Calculated properties

formula  symmetry  system  method  remark  result  measured
BaCoRhGe2  I-4m2  -  SevenNet-l3i5 (machine-learned potential)  -  volume 21.1 Å³/atom  -
CsLiAu2F8  Imm2  -  PET-MAD-S 1.6 (machine-learned potential)  -  lowest optical phonon at the zone centre (negative if imaginary) -207.4 cm⁻¹  -
PbBi2SnO6  R3  -  MS-PBEl  -  volume 16.3 Å³/atom  -
Mg2YRu2  I4/mmm  -  r2SCAN+rVV10  -  formation energy 0.08 eV/atom  -
IrIn2  C2/m  -  GGA-PBEsol  -  bulk modulus 110 GPa  -
Mo3S4SeTe  Cm  pressure: 4 GPa  DFT-LDA  -  calculated band gap 0.46 eV  -
Lu2ScS4  Cm  -  GGA-PBEsol  -  volume 20.9 Å³/atom  -
ZrInAl2  P4/mmm  -  HSE06 hybrid DFT  -  volume 18.8 Å³/atom  -
Ca2NiAuIn4  Amm2  -  HSE03  -  transverse speed of sound in a polycrystal 2.167 km/s; elastic Debye temperature 252.8 K  -
Co4FeRu3  Im-3m  -  r2SCAN meta-GGA  -  volume 12.7 Å³/atom  -
WSi3C4  Amm2  -4.5% equibiaxial strain in (001)  GFN1-xTB (tight binding)  -  density of states within about 0.2 eV of the Fermi level 0.077 states/eV per atom; energy relative to the unstrained cell 42.68 meV/atom; mean in-plane stress, positive in tension -13.46 GPa  -
Mo3Cr5  P4/mmm  -  AM05  -  formation energy 0.08 eV/atom  -
WPt2Cu  P4/mmm  -0.75% equibiaxial strain in (100)  HISS+SOC  -  density of states within about 0.2 eV of the Fermi level 0.273 states/eV per atom; mean Fermi velocity 7.444 10⁵ m/s; energy relative to the unstrained cell 2.455 meV/atom; mean in-plane stress, positive in tension -3.828 GPa  -
Ca2SrI6  P-62m  -  r2SCAN meta-GGA  -  formation energy -1.91 eV/atom  -
Zn2Al2Se5  P-3m1  -  DD-r2SCANH  -  calculated band gap 1.63 eV  -
MgZnGe2As4  I-4  -  PET-OMAD-S (machine-learned potential)  -  bulk modulus 59 GPa  -
MgZn5O6  P31m  -  GGA-PBEsol  -  formation energy -1.70 eV/atom  -
TiMnRhGe  F-43m  +0.8% biaxial strain in the (001) plane  HSE06 hybrid DFT  -  calculated smallest direct gap 1.442 eV; energy relative to the unstrained cell 2.217 meV/atom; mean in-plane stress, positive in tension 3.379 GPa  -
cubic TiS2  Fd-3m  -  PET-OMAD-S (machine-learned potential)  -  volume 18.5 Å³/atom  TiS2 (C2/m): volume 39.12 Å³/atom (diffraction)
Mo3Cu  P2/m  in the Mo3Ag lattice  GGA-PBEsol  -  density of states within about 0.2 eV of the Fermi level 0.831 states/eV per atom; mean Fermi velocity 3.593 10⁵ m/s  -
MgMn2Zn4O7  R3m  in the MgCd2Zn4O7 lattice  HSE06 hybrid DFT  -  largest spin moment on one atom 4.288 μB  -
MgTa2Se6  Imm2  -  HSE06 hybrid DFT  -  formation energy -0.71 eV/atom  -
SrTe  P6_3/mmc  -2.4% uniaxial strain parallel to [11-20]  GGA-PBEsol  -  volume 36.2 Å³/atom  -
ScRu3C  Pm-3m  -  MACE-MPA-0 (machine-learned potential)  -  volume 13.6 Å³/atom  -
PdSiS3  C2/m  -1.5% uniaxial strain parallel to [010]  rVV10  -  volume 21.1 Å³/atom  -
1T-HfS2  -  -  GW (G0W0@PBE)  -  calculated smallest direct gap 2.948 eV  -
Ag2HgBr2I2  P1  +1.5% equibiaxial strain in (010)  GGA-PBEsol  without LO-TO splitting  highest zone-center phonon frequency 146 cm-1  -
La3SbBi2  P-3m1  -  MACE-MPA-0 (machine-learned potential)  -  formation energy -1.14 eV/atom  -
LaYO3  P3m1  -0.75% equibiaxial strain in (0001)  SCAN  -  calculated smallest direct gap 4.906 eV  -
MgTiPdIn  P4mm  -  LAK  -  volume 19.0 Å³/atom  -
RbBr3  P-1  -  r2SCAN+SOC  -  calculated band gap 1.92 eV  -
ZrPd2Au  I4/mmm  pressure: 10 GPa  HSE06 hybrid DFT  -  density of states within about 0.2 eV of the Fermi level 0.264 states/eV per atom; mean Fermi velocity 7.207 10⁵ m/s  -